Calculations on the (100) surface of Co2NiSi6 (I4/mmm) (7.6 Å film) with GGA-PBE yield a density of states within about 0.2 eV of the Fermi level of 0.521 states/eV per atom.

Calculations on HfTi2N3 (I4/mmm, #139) with GGA-PBEsol yield a density of states within about 0.2 eV of the Fermi level of 0.360 states/eV per atom, a shear modulus (Hill average) of 181.7 GPa, a Young's modulus (Hill average) of 449.3 GPa, an elastic constant C11 of 538.0 GPa, an elastic constant C12 of 221.6 GPa and an elastic constant C13 of 115.8 GPa.

Calculations on FeRu(110) (P4/mmm, #123) (slab thickness = 3.6 Å) with GGA-PBEsol (remark: doubtful) yield a density of states within about 0.2 eV of the Fermi level of 2.204 states/eV per atom.

With GGA-PBE, we obtain for L11 NiCu(10-10) (R-3m, #166) (slab thickness = 3.6 Å) a density of states within about 0.2 eV of the Fermi level of 1.277 states/eV per atom, a spin polarisation near the Fermi level of -69.50 % and a largest spin moment on one atom of 0.659 μB.

Calculations on PdNb2S6 (C2/m) with DFT-LDA yield a density of states within about 0.2 eV of the Fermi level of 0.160 states/eV per atom.

With DFT-LDA, we obtain for Cr3Se4 (C2/m) a density of states within about 0.2 eV of the Fermi level of 0.438 states/eV per atom, a spin polarisation near the Fermi level of 15.98 % and a largest spin moment on one atom of 3.074 μB. In the lab, it shows an ordered moment of 4 μB (for Cr, 4.2 K, Cr I site).

Calculations on Cu2Sb-type MnAlGe with r²SCAN yield a density of states within about 0.2 eV of the Fermi level of 0.342 states/eV per atom, a spin polarisation near the Fermi level of 40.05 % and a largest spin moment on one atom of 2.389 μB. Measurements on it find an ordered moment of 1.4 μB (powder, for Mn, neutron diffraction).

With DFT-LDA, we obtain for Ti2HgSn (Pmmm) a density of states within about 0.2 eV of the Fermi level of 0.787 states/eV per atom and a mean Fermi velocity of 3.102 10⁵ m/s.

With optB86b-vdW, we obtain for the (001) surface of WMo2 (Fmmm) (13.3 Å film) a density of states within about 0.2 eV of the Fermi level of 0.775 states/eV per atom.

With r²SCAN, we obtain for D022 VPt3(100) (I4/mmm, #139) (slab thickness = 7.7 Å) a density of states within about 0.2 eV of the Fermi level of 0.910 states/eV per atom, a spin polarisation near the Fermi level of 34.73 % and a largest spin moment on one atom of 1.645 μB.

Calculations on Cu2TlSe2 (I4/mmm) with GGA-PBE yield a density of states within about 0.2 eV of the Fermi level of 0.444 states/eV per atom.

Calculations on anti-ThCr2Si2-type La2BiO2 with r²SCAN (remark: doubtful) yield a density of states within about 0.2 eV of the Fermi level of 0.154 states/eV per atom.

Calculations on CSi4 (C2/m) with r²SCAN yield a density of states within about 0.2 eV of the Fermi level of 0.060 states/eV per atom.

With DFT-LDA, we obtain for hcp Sc a density of states within about 0.2 eV of the Fermi level of 2.038 states/eV per atom and a mean Fermi velocity of 2.260 10⁵ m/s.

Calculations on FeB-type HfSi (Pnma, #62) with GGA-PBE yield a density of states within about 0.2 eV of the Fermi level of 0.221 states/eV per atom.

Calculations on Nb2Cr2CN(010) (P21/m, #11) (slab thickness = 7.6 Å) with r²SCAN (remark: doubtful) yield a density of states within about 0.2 eV of the Fermi level of 0.484 states/eV per atom, a spin polarisation near the Fermi level of 13.49 % and a largest spin moment on one atom of 2.152 μB.